Simulation summary

When KLaTe2 (R-3m) is measured, the volume is 38.36 Å³/atom (diffraction). rhombohedral KLaTe2 (R-3m) was studied in r2SCAN+rVV10, where its volume equals 38.4 Å³ per atom.
Experiment gives YCrB4 (Pbam) a volume of 9.87 Å³/atom (diffraction). Within DFT (r2SCAN), orthorhombic YCrB4 (Cmmm) is found to have a volume of 9.8 Å³ per atom.
Within DFT (r2SCAN), orthorhombic ordered Na0.5Li0.5BF4 (Pmma) is found to have a volume of 11.5 Å³ per atom.
Pd3TlInS2 (R-3m) was studied in DFT (r2SCAN), where its volume equals 19.6 Å³ per atom.
Experiment gives CaCl2 (Pnnm) a volume of 28.09 Å³/atom (diffraction). orthorhombic CaCl2 (Pca21) was studied in r2SCAN+rVV10, where its volume equals 24.7 Å³ per atom.
LiPF6 (R-3) was studied in DFT (r2SCAN), where its volume equals 10.7 Å³ per atom.
trigonal K5CdP2 (P-3m1) was studied in DFT (r2SCAN), where its volume equals 40.7 Å³ per atom.
Within vdW-DF-cx, Pt3Te2 (R-3m) is found to have a volume of 21.5 Å³ per atom.